Calculated properties

Compound; Symmetry; System; Functional; Remark; Result; experimental value
Al3ZnPt4Ce2; #115; -; DFT-PBEsol; -; net moment 0.13 μB/atom; -
MoNbB2; #38; -; MACE-MPA-0 (machine-learned potential); -; energy of formation -0.67 eV/atom; -
CuCo; #221; -; PBEsol+DMFT; -; "largest lasting moment of a d shell in the paramagnet 1.229 μB; largest instantaneous moment of a d shell 1.701 μB; mass enhancement of the quasiparticles 3.446"; -
Pb3Ca2O8; #12; -; TPSS; doubtful: it includes the strain energy of another functional's geometry; energy of formation -1.64 eV/atom; -
Fe2YC2; #139; -; DFT-PBEsol; -; lowest optical phonon at the zone centre (negative if imaginary) 128.1 cm⁻¹; -
Eu2H3Cl; #164; -; PBEsol+U; -; computed band gap 0.19 eV; -
Mg3TaO4; Cmmm; -; DFT-PBEsol; -; energy of formation -2.26 eV/atom; -
YGe3; I4/mmm; -; MACE-MPA-0 (machine-learned potential); -; volume 20.5 Å³/atom; -
ScNa2PSe2S2; #10; -; optPBE-vdW; -; mean electron mass 0.26 m_e; -
Mo6US8; #148; under biaxial strain of +3% in the (10-10) plane; DFT-PBEsol; -; "lattice constant c 11.66 Å; density 6.677 g/cm³; mean distance to the nearest neighbour 2.437 Å; shortest distance from U to its first shell of neighbours 2.805 Å; longest distance from U to its first shell of neighbours 2.996 Å; strain normal to the (10-10) plane -2.477 %"; unstrained Mo6US8 (rhombohedral, R-3): a = 9.05, c = 11.32 Å (hexagonal axes)
Pd10VTa; #12; -; DFT-PBEsol; -; energy of formation -0.32 eV/atom; -
Hg2U; #191; -; hybrid DFT (HSE06); doubtful; lowest optical phonon at the zone centre (negative if imaginary) 50.87 cm⁻¹; -
AgPd; #59; -; DFT (r2SCAN); -; bulk modulus 140 GPa; -
TaCo2Al; Fm-3m; +1% biaxial strain in the (110) plane; DFT (r2SCAN); -; "density of states within about 0.2 eV of the Fermi level 0.202 states/eV per atom; mean Fermi velocity 4.883 10⁵ m/s; spin polarisation near the Fermi level 100 %; largest spin moment on one atom 1.163 μB"; unstrained TaCo2Al (Fm-3m): ordered moment 0.75 μB (for Co)
ordered Sn0.125Si0.875; #121; -; DFT-PBEsol; without LO-TO splitting; top optical phonon 500 cm-1; -
Cr3Mo3W6C7N5; #1; under biaxial strain of +0.5% in the (001) plane; hybrid DFT (HSE06); -; computed band gap 0.00 eV; -